Computed values

Calculations on orthorhombic SnCo₂Zr₂ (Cmmm) with WC yield a near-Fermi-level density of states (DOS, window half-width ≈ 0.2 eV) of 0.899 states/eV per atom.

Calculations on orthorhombic ZnRu₂Y₂ (Immm) ([010]–[100] shear strain: +3.6%) with r2SCAN-L yield a near-Fermi-level density of states (DOS, window half-width ≈ 0.2 eV) of 0.855 states/eV per atom.

Calculations on LaZnAl (C2/m) with LAK yield a calculated band gap of 0.0 eV.

Calculations on ZnCd4S4Te (I-4) with MACE-MPA-0 (machine-learned potential) yield a c44 of 23.92 GPa, a Poisson's ratio (Hill) of 0.350, an aggregate compressional wave velocity V_P of 3.809 km s⁻¹, a transverse elastic wave velocity in the polycrystal of 1.829 km s⁻¹ and a θ_D^el of 205.2 K.

With MACE-MPA-0 (machine-learned potential), we obtain for monoclinic Ni₂CoPt₆Mg₃ (C2/m) a Voigt–Reuss–Hill shear modulus of 72.83 GPa, a Young's modulus (Voigt–Reuss–Hill average) of 190.2 GPa, a highest Γ-point phonon frequency of the simulation cell of 335.1 cm-1, a MgPt₂Ni–MgPt₂Co mixing energy (Cmmm endmembers as reference) of -0.292 meV atom⁻¹, a Poisson's ratio (Hill) of 0.306 and an aggregate compressional wave velocity V_P of 4.382 km s⁻¹.

Calculations on tetragonal AsTe₃ (P4/mmm) with N12 yield a near-Fermi-level density of states (DOS, window half-width ≈ 0.2 eV) of 0.528 states/eV per atom and a ⟨v_F⟩ of 12.58 10⁵ m/s.

With SCAN+rVV10, we obtain for tetragonal AlKSiO₄ (I4̄) a volume per atom of 15 A^3/atom. Experiment gives AlKSiO4 (P63) a volume of 14.35 Å³/atom (diffraction).

Calculations on WZ GaAs with PET-OMAD-S+D3(BJ) (machine-learned potential) (remark: without LO-TO splitting) yield a maximum zone-center phonon frequency (no LO-TO splitting) of 267 cm-1. Experiment gives GaAs (P63mc) a highest zone-centre phonon of 267 cm⁻¹ (nanostructure, Raman scattering at room temperature).

Calculations on hexagonal BiAgBa (P6₃/mmc) with EV93 yield a calculated band gap of 0.0 eV.

With HSE06 hybrid DFT, we obtain for rhombohedral CrB₃ (R3̄m) (at the lattice parameters of WB₃) a calculated band gap of 0.0 eV.

With PET-MAD-S 1.6 (machine-learned potential), we obtain for monoclinic Sr₃CaBa₂F₆ (C2/m) a compression modulus of 40 GPa.

With r2SCAN meta-GGA, we obtain for Cd3Hg2ZnS6 (P3m1) a wavenumber of the lowest-lying optical phonon at the Brillouin zone centre (negative if imaginary) of 19.31 cm-1.

Calculations on monoclinic Rb₅CsC₂O₆F₂ (Pm) with DFT-LDA yield an electron band mass of 0.53 mₑ.

Calculations on Ti2Si2TeSe (P4mm) with r2SCAN-L (remark: doubtful: it relaxed to a cell whose proportions differ from the given one's by over 8%) yield a near-Fermi-level density of states (DOS, window half-width ≈ 0.2 eV) of 0.288 states/eV per atom.

With r2SCAN meta-GGA, we obtain for orthorhombic Au₄PtBa (Cmmm) (at 2 GPa) a near-Fermi-level density of states (DOS, window half-width ≈ 0.2 eV) of 0.277 states/eV per atom.

With BEEF-vdW, we obtain for 2H-InAs a volume per atom of 30 A^3/atom. When InAs (F-43m) is measured, the volume is 27.79 Å³/atom (diffraction).

With r2SCAN meta-GGA, we obtain for Sn3C (R-3m) an out-of-plane (c-axis) ρλ product of 14.02 10⁻¹⁶ Ω m².

With PET-OMat-S (machine-learned potential), we obtain for Y6Co4NiPd (I4/mmm) (-2.4% uniaxial strain along [100]) a wavenumber of the lowest-lying optical phonon at the Brillouin zone centre (negative if imaginary) of 61.65 cm-1.

Calculations on cubic RuMn₂Cr (Fm3̄m) (at the lattice parameters of CrMn₂Ni) with AM05 (remark: doubtful: a control may not isolate what it is meant to, or may not be quite as described) yield a near-Fermi-level density of states (DOS, window half-width ≈ 0.2 eV) of 0.786 states/eV per atom, a ⟨v_F⟩ of 2.085 10⁵ m/s, a spin polarisation in the vicinity of the Fermi level of 73.41 % and a largest on-site spin moment of 2.913 Bohr magnetons.

Calculations on tetragonal AlGaBeTe₄ (I4̄) ((001) biaxial strain, ε = -0.8%) with DFT (PBEsol) yield a volume per atom of 28 A^3/atom.

With LDA (VWN), we obtain for tetragonal In₂ZnMgSr (I4̄m2) a near-Fermi-level density of states (DOS, window half-width ≈ 0.2 eV) of 0.458 states/eV per atom.

With PBEsol+D3, we obtain for hexagonal CdSe (ε = +1.5% along [112̄0], all other strain components zero) a calculated band gap of 0.4 eV. Experimentally, unstrained CdSe (P63mc) has a band gap of 1.7 eV (300 K).

Calculations on cubic PtNi₃Ti₄Ge₄ (P4̄3m) with MS0 yield a heat of formation of -0.8 eV/atom.

With r2SCAN meta-GGA, we obtain for monoclinic Ba₂SeSI₂ (C2) a volume per atom of 39 A^3/atom.